Computed values

MoIr2Co [Ama2], +3% uniaxial strain along [100] / PBEsol / volume: 13.5 Å³ per atom
BaIr2Ga5 [Immm] / SevenNet-0 (machine-learned potential) / volume: 20.5 Å³ per atom
cubic As4 Sn3 [No. 215], under 1 GPa / PBEsol / volume: 26.5 Å³ per atom
Cd2HfTiO6 [R3], +3% uniaxial strain along [0001] / PET-OMat-S (machine-learned potential) / volume: 13.1 Å³ per atom
tetragonal Cr1 Rh6 Y1 [No. 123] / PBEsol / volume: 14.4 Å³ per atom
monoclinic Pd1 Pt4 [No. 12], under 8 GPa / PET-OMat-S (machine-learned potential) / volume: 15.0 Å³ per atom
tetragonal Cd1 Pb2 S3 [No. 139], +1% equibiaxial strain in (110) / SevenNet-0 (machine-learned potential) / volume: 25.9 Å³ per atom
trigonal Bi10 La6 Nb1 Ti1 [No. 162] / PET-OMAD-S (machine-learned potential) / volume: 28.8 Å³ per atom
monoclinic C4 Cr2 Ta1 Zr1 [No. 10] / PBEsol (remark: not the ground state) / volume: 10.1 Å³ per atom
Ti5Zr [Amm2] / PET-OMat-S (machine-learned potential) / volume: 18.4 Å³ per atom
cubic Ba2 O6 Sb1 Tl1 [No. 225], -4.5% equibiaxial strain in (001) / PBEsol / volume: 14.1 Å³ per atom
tetragonal Co2 Ni1 Ti1 [No. 119] / PBEsol / volume: 11.3 Å³ per atom
Sr2TaO4 [I4/mmm], -1.5% uniaxial strain along [100] / r2SCAN / volume: 14.5 Å³ per atom
triclinic Al1 Ga1 Mo4 W2 [No. 2], Pmmm ordered phase / SevenNet-0 (machine-learned potential) / volume: 15.5 Å³ per atom
UGeSe [I4/mmm], +0.5% uniaxial strain along [001] / PET-OMat-S (machine-learned potential) / volume: 21.6 Å³ per atom [lab value: unstrained UGeSe (I4/mmm): volume 21.87 Å³/atom (diffraction)]
Mo3S4Se2 [Cm], +1.5% biaxial strain in the (001) plane / PET-OMat-S+D3(BJ) (machine-learned potential) / volume: 18.4 Å³ per atom